{"compound": "α-quartz O2Si", "system": "3 GPa", "method": "PBE0+D4", "computed direct band gap [eV]": 8.899, "lab value": "O2Si (P42/mnm) at ambient pressure: optical gap = 8.75 eV (single crystal, 290 K, optical absorption threshold)"}
{"compound": "OsRuAs4", "space_group": "P2/m", "system": "+1.5% uniaxial strain along [001], other dimensions held", "method": "GW (G0W0 from PBE)", "computed direct band gap [eV]": 1.153}
{"compound": "orthorhombic AlNbO4", "space_group": "Pmn21", "method": "LAK", "computed direct band gap [eV]": 3.167}
{"compound": "hexagonal Al2SSe", "space_group": "P-6m2", "method": "GW (G0W0 from PBE)", "computed direct band gap [eV]": 3.291}